At the r2SCAN level, nickeline (nickel arsenide) (P63/mmc) shows an average volume per atom of 14.1 Å^3/atom. Measurements on NiAs (P63/mmc) find a volume of 14.07 Å³/atom (diffraction).
According to PBE, InCuOTe (Pmm2) has an average volume per atom of 21.9 Å^3/atom.
At the rigid-ion Morse (force field) level, Sr2SnTiO6 (P4/mmm) (started as P4mm) shows an average volume per atom of 12.8 Å^3/atom.
At the PBEsol level, TiCrP (P-62m) (under an applied pressure of 10 GPa) shows an average volume per atom of 11.9 Å^3/atom. As measured, TiCrP (P-62m) at ambient pressure has a volume of 12.96 Å³/atom (diffraction).
At the PBEsol level, Sr3Nb2S7 (C2/m) (under an applied pressure of 1.5 GPa) shows an average volume per atom of 22.5 Å^3/atom.
At the PBEsol level, Co2Ni3Si10 (I4/mmm) (-2.25% biaxial strain in the (001) plane) shows an average volume per atom of 12.4 Å^3/atom.
At the PBEsol level, marcasite-type iron diphosphide (biaxial ε∥ = +3%, (001) plane) shows an average volume per atom of 12.9 Å^3/atom.
At the PET-OMAD-S+D3(BJ) (machine-learned potential) level, Al3Ga3As4Bi2 (Cm) shows an average volume per atom of 24.6 Å^3/atom.